DFT results

crystal, symmetry, theory, volume [Å³ per atom], observed
As6 Ni7 Pb4, R-3m, r²SCAN, 17.9, -
I2 O6 S1, C2/c, r2SCAN+rVV10, 15.9, -
ZnSnV2O8, C2/m, r²SCAN, 12.6, -
stannite Cu2ZnSiTe4, I-42m, r2SCAN+rVV10, 26.2, -
anti-CdCl2-type Cs2O, R-3m, r2SCAN+rVV10, 31.9, volume 33.10 Å³/atom (diffraction)
Y2ZrNi2, R-3, r²SCAN, 21.0, -
Ca3 Ni7 Y2, P-3m1, r²SCAN, 16.8, -
Mg1 Pd2 Sn1, P4/mmm, r²SCAN, 16.8, -
Cl4 Cs3 Tl1, Im-3m, r2SCAN+rVV10, 32.4, -
chalcopyrite-ordered Ga2SbAs, -, r2SCAN+rVV10, 25.3, -
Sc2Rh3Pb, P4/mmm, r2SCAN+rVV10, 17.0, -
S2 Sn1 Ta1, P63/mmc, r2SCAN+rVV10, 20.8, volume 20.49 Å³/atom (diffraction)